PBEsol run on Bi5La6Sb (C2/m), -1.5% uniaxial strain along [100] finished: volume = 34.7 Å³/atom
rev-vdW-DF2 run on carbon dioxide (CO2) (Pnma), at 1 GPa finished: volume = 13.1 Å³/atom; vs measured: CO2 (Pa-3) at ambient pressure: volume = 14.82 Å³/atom (150 K, diffraction)
HISS run on VCoGe2 (P4/nmm), +0.5% biaxial strain in the (001) plane finished: volume = 13.2 Å³/atom
PBEsol run on AuBSe2 (I-42d) finished: volume = 18.6 Å³/atom
SevenNet-0 (machine-learned potential) run on Ag4AlCu3 (I4/mmm) finished: volume = 15.3 Å³/atom
MACE-MPA-0 (machine-learned potential) run on purple gold (AuAl2), +1% uniaxial strain along [110] finished: volume = 18.6 Å³/atom; vs measured: unstrained AuAl2 (Fm-3m): volume = 18.00 Å³/atom (diffraction)
HSE06 run on SeZr3 (Cmcm), +3% uniaxial strain along [010] finished: volume = 20.9 Å³/atom
PBEsol run on Cd5S2Te4Zn (P3m1) finished: volume = 29.9 Å³/atom
PET-MAD-S 1.6 (machine-learned potential) run on Ag3GeS4 (Pmn21), -1% uniaxial strain along [001] finished: volume = 22.3 Å³/atom
HSE06 run on Hf6NO (R-3), at 6 GPa finished: volume = 16.8 Å³/atom
HSE06 run on Ag8HfZr (C2/m) finished: volume = 18.4 Å³/atom
r2SCAN+rVV10 run on Mn5Ta4V (P4/mmm) finished: volume = 13.5 Å³/atom